When BePV₂ in Amm2 (spin-paired calculation) is calculated with DFT (r2SCAN), the formation energy is -0.6 eV/atom.
We ran DFT (PBE) on B₁₃Sc₂Y₅ in Pm and found that its bulk modulus B0 is 145 GPa.
When CdF₅Fe in C2/c is calculated with r²SCAN+U, the maximum spin polarization of the current over all directions is 0.0 %, the maximum altermagnetic spin splitting is 0.00 eV, the mean altermagnetic spin-splitting energy ⟨ΔE⟩ is 0.000 eV and the energy gain of the most stable altermagnetic configuration over the lowest non-altermagnetic one is -0.3 meV per magnetic atom.
We ran DFT (PBE) on Te₆UY₂ in Immm and found that its cell volume per atom is 32 A^3/atom.
When CrCs₃F₅ in P4/mbm is calculated with r²SCAN+U, the D_calc is 4.60 g/cc and the energy above the convex hull of competing phases is 41 meV atom⁻¹.
We ran DFT (r2SCAN) on As₂Hf₇Sb₄Ti₅ in Amm2 and found that its net magnetic moment μ is 0.1 μB/atom.
When AuBr₃K in C2/m is calculated with r²SCAN+rVV10, the D_calc is 5.04 g/cc, the energy above the convex hull of competing phases is 10 meV atom⁻¹ and the E_coh is 2.76 eV/atom.
When IrZr₂ in I4/mcm is calculated with DFT (r2SCAN), the D_calc is 10.19 g/cc, the E_coh is 6.90 eV/atom and the density of states at the Fermi energy is 0.97 per eV per atom.
We ran DFT (r2SCAN) on K₃MnO₄ in I4̄2m and found that its cell volume per atom is 18 A^3/atom.
When Li5Sn in P6/mmm is calculated with DFT (r2SCAN), the cell volume per atom is 18 A^3/atom.
We ran the free ion's multiplets on Al₂Ga₂Sm in I4/mmm and found that its theoretical free-ion effective moment per f ion at room temperature is 1.6 Bohr magnetons.
When Fe₅Li₃S₈ in P4̄ is calculated with r²SCAN+rVV10, the formation energy is -0.8 eV/atom.
When CaNaP in F4̄3m is calculated with r²SCAN, static, by perturbation theory, the powder d_eff in the static limit is 1.20 pm/V and the static SHG d_max (parallel polarizations) is 1.64 pm/V.
When Ag₂Be₃Te₄ in P4̄m2 is calculated with hybrid DFT (HSE06), the calculated VBM–CBM gap is 1.7 eV.
When Na5(CN)(CN2)2 in I4mm is calculated with DFT (r2SCAN), the net magnetic moment μ is 0.0 μB/atom.
When CCe₂N₄ in P3̄m1 is calculated with r²SCAN+rVV10, the net magnetic moment μ is 0.0 μB/atom.
We ran DFT (r2SCAN) on ISSb in F4̄3m and found that its cell volume per atom is 36 A^3/atom. Experiment gives ISSb (Pnma) a volume of 29.49 Å³/atom (diffraction).
We ran DFT (PBE) on C₂TiV in R3̄m and found that its bulk modulus B0 is 279 GPa.
We ran hybrid DFT (HSE06) on anticotunnite Cs₂Se and found that its calculated VBM–CBM gap is 2.8 eV.
When CsF₆Ta in R3̄ is calculated with GW (G0W0@r²SCAN), the calculated VBM–CBM gap is 11.3 eV.
When CeCl₆Rb₂ in P3̄m1 is calculated with r²SCAN+rVV10, the formation energy is -2.4 eV/atom.
We ran r²SCAN+rVV10 on FeLiS₃Sc in R3c and found that its largest atomic magnetic moment is 3.39 Bohr magnetons, its μ_0M_s is 0.00 T and its ferromagnetic stabilization energy relative to the lowest competing magnetic order is -105 meV per magnetic atom.
We ran HSEsol on AgBiSe₄Sn₂ in R3m and found that its calculated VBM–CBM gap is 0.2 eV.
We ran DFT (r2SCAN) on BiFeO₃ in Cc and found that its largest atomic magnetic moment is 3.63 Bohr magnetons, its μ_0M_s is 0.00 T and its ferromagnetic stabilization energy relative to the lowest competing magnetic order is -215 meV per magnetic atom. Measurements on BiFeO3 (R3c) find a saturation magnetisation of 0.0146 T (nanostructure, 300 K, weak ferromagnetism, nanocrystalline film, from hysteresis loop). Measurements on BiFeO3 (perovskite, R3c) find an ordered moment of 3.7 μB (for Fe, neutron diffraction).